Computed values

an intermediate of the gas-phase ligand exchange AlH(CH3)2 + BH3 → AlH2(CH3) + BH2CH3, singlet, with both the old and the new bonds by PW6B95-D3(BJ)//ωB97X-D3(BJ) (remark: not checked against measurements) → ΔH(298 K) relative to separated reactants -142.3 kJ mol⁻¹
Mg2Ni3P [R-3m] by RPBE → unit-cell parameter a 5.0384 angstrom, c-axis length 10.9514 angstrom [expt.: a = 4.971, c = 10.961 Å (X-ray diffraction)]
gas-phase reaction Cu(hfac)(vtms) → Cu(hfac) + vtms, hfac: hexafluoroacetylacetonate, vtms: vinyltrimethylsilane, SiC5H12 by ωB97M-V//PBE0-D3(BJ) (remark: not checked against measurements) → reaction enthalpy Δ_rH at T = 298 K 167.4 kJ mol⁻¹
bare Mo(110) vs. monoclinic ZrO2(-111) hydroxylated to 4.5 nm⁻² bridging OH, initial uptake of MoCl5 after the inhibitor pyridine (100 Pa; a layer with a one-molecule gap in each cell wherever it stays), precursor pressure of 10 Pa by transition-state theory on optB88-vdW//r2SCAN+rVV10 (no better than guessing on published processes) (remark: r2SCAN+rVV10 missed its lab check on sticking probabilities; first steps on ideal surfaces, not a film's selectivity; the limits are for a further step that takes 1 s or no time; this approach missed its lab check on selectivity; uptake on Mo(110) may be too high; uptake on ZrO2 may be too high) → lower bound on log10(r_uptake on Mo(110) / r_uptake on ZrO2) at 550 °C -2.6, upper limit of log10 of the uptake rate on Mo(110) over that on ZrO2 at 550 °C 0.0